{"formula": "TaWC", "sg": "P3m1", "xc": "r²SCAN", "wavenumber of the lowest-lying optical phonon at the Brillouin zone centre (negative if imaginary) [1/cm]": 137.8, "300 K lattice-scattering resistivity in the basal plane [μΩ cm]": 13.23, "ρ_c (phonon-limited, 300 K) [μΩ cm]": 10.09, "electron-phonon coupling constant λ": 0.375, "mean free path l_e of conduction electrons at 300 K [nm]": 9.563}
{"formula": "rock-salt CaTe", "sg": "Fm-3m, #225", "case": "under 8 GPa pressure", "xc": "r2SCAN+D3(BJ)", "volume [A^3/atom]": 28, "measured": "CaTe (Fm-3m) at ambient pressure: volume = 31.93 Å³/atom (diffraction)"}
{"formula": "trigonal Mg3P2", "sg": "P-3m1, #164", "xc": "HSE06@PBE", "theoretical lowest direct bandgap [eV]": 2.606, "measured": "Mg3P2 (Ia-3): band gap = 1.6 eV (approximate value)"}
{"formula": "O3-NaScO2", "sg": "R-3m, #166", "case": "+2% equibiaxial strain in (0001), other strain components zero", "xc": "PW91", "strain energy E_s [meV per atom]": 8.908, "average in-plane normal stress (+ tensile, − compressive) [GPa]": 6.029}